## Sr2RuGa (R3m)
HSE06 results
calculated bandgap: 0.00 eV

## La₂Mg₆Ge₃ (P-62m), (10-10)-oriented surface, 7.1-Å-thick slab
r2SCAN+SOC results
calculated bandgap: 0.00 eV

## Zn6Sb3AsO12 (Pc)
HSE06 results
calculated bandgap: 4.46 eV

## AlGa₂ (P4/mmm), (001)-oriented surface, 12.2-Å-thick slab
HSE06 results
calculated bandgap: 0.00 eV

## CoAg₂Ba₂O₂Se₂ (I4/mmm), (100)-oriented surface, 6.0-Å-thick slab
LDA results
calculated bandgap: 0.00 eV
experimental value: bulk CoAg2Ba2O2Se2 (I4/mmm): band gap 1.49 eV (optical)

## Cd3HgSeTe3 (Cm), (010) surface, 4.5 Å film
HISS results
calculated bandgap: 2.75 eV

## Rh2O3(II)-type Fe₂O₃, (100)-oriented surface, 6.9-Å-thick slab
HSE06 results
remark: doubtful
calculated bandgap: 0.62 eV
experimental value: Fe2O3 (α): band gap 2.1 eV (approximate, n-type)

## NiCu2Sn4 (C2/m), (001) surface, 15.4 Å film
HSE12 results
calculated bandgap: 0.00 eV